| Formula | Symmetry | Case | Functional | Remark | Result | measured |
|---|---|---|---|---|---|---|
| Ru₆Al₅Sn | Cmmm, no. 65 | on the lattice of Ru6Al5Ge | mBEEF | - | average DOS within approximately ±0.4 eV of the Fermi level 0.638 states/eV per atom | - |
| HfClI₃ | P6₃mc, no. 186 | - | r²SCAN-L | - | computed VBM–CBM gap 3.35 eV | - |
| CaMnO2 | P4/mmm | - | optB88-vdW | not the ground state | total magnetic moment per atom 0.86 μ_B/atom | - |
| CsKSF₆ | P312, no. 149 | - | HSE06+BSE | - | binding energy E_b of the lowest-energy direct exciton 2.256 eV; E_X (lowest bright state) 3.113 eV; optical absorption threshold at 10 per micron 2.993 eV; spectral reflectance at 589 nm 5.847 %; index of refraction at 589 nm 1.638 | - |
| C₈H₁₂O₄ | P1̄, no. 2 | - | r²SCAN+D3(BJ)-ATM | doubtful | electron effective mass 4.55 m₀ | - |
| La₂Co₂PbGe₃Si₂ | Iba2, no. 45 | - | LDA | doubtful: it includes the strain energy of another functional's geometry | formation enthalpy -0.51 eV per atom | - |
| cubic indium germanate | - | +2.4% uniaxial strain along [110] | PET-OMat-S (machine-learned potential) | - | atomic volume 11.1 Å^3/atom | unstrained In2Ge2O7 (C2/m): volume = 12.54 Å³/atom (diffraction) |
| La₆InPb₂ | P6̄2m, no. 189 | - | LDA | - | average DOS within approximately ±0.2 eV of the Fermi level 1.454 states/eV per atom | - |